Calculated properties

| Crystal | Symmetry | Case | experimental value | Theory | Remark | Result |
|---|---|---|---|---|---|---|
| Mn2Se3 | R-3 | - | - | HSEsol | - | calculated energy band gap 0.00 eV |
| tetragonal NiSr2O3F | P4/nmm | - | - | r²SCAN | - | K0 113 GPa |
| hexagonal GaZnV | P6_3/mmc | - | - | HSE | doubtful: it includes the strain energy of another functional's geometry | E_form -0.20 eV atom⁻¹ |
| orthorhombic Al6Co5 | Immm | +1.6% strain applied along the [100] axis | - | HSE12s | - | volume per atom 12.0 A^3/atom |
| monoclinic InAuNi4 | C2/m | - | - | r²SCAN | - | lattice constant a 8.590 angstrom; b-axis length 3.517 angstrom; lattice parameter c 5.483 angstrom; ρ 11.55 g/cm³; mean NN distance 2.553 angstrom; interaxial angle β in the conventional cell 108.5 deg |
| triclinic C10H8BrNO2S | P-1 | - | - | LDA | - | CBM effective mass 1.84 m_0 |
| L12 CuAu3 | - | - | volume = 17.07 Å³/atom (diffraction) | r²SCAN | - | volume per atom 16.1 A^3/atom |
| monoclinic GaAlFe2K2H12 | C2 | - | - | r²SCANh | - | calculated direct gap Eg,dir 2.893 eV |
| trigonal Sn3In3Ni4 | P3m1 | - | - | LDA | doubtful | average DOS within approximately ±0.2 eV of the Fermi level 0.432 states/eV per atom |
| hexagonal Sc4C2SbAs | P-6m2 | +1% biaxial strain parallel to (11-20), zero out-of-plane strain | - | r²SCAN | - | average DOS within approximately ±0.2 eV of the Fermi level 0.273 states/eV per atom; energy relative to the unstrained structure 2.368 meV per atom; avg. in-plane stress (+ = tension) 2.337 GPa |
| cubic InZr3N | Pm-3m | -3% strain applied along the [001] axis | - | PET-OMat-S (machine-learned potential) | - | volume per atom 18.4 A^3/atom |
| PtTi | Pnma | - | - | PET-OMAD-S (machine-learned potential) | - | E_form -0.95 eV atom⁻¹ |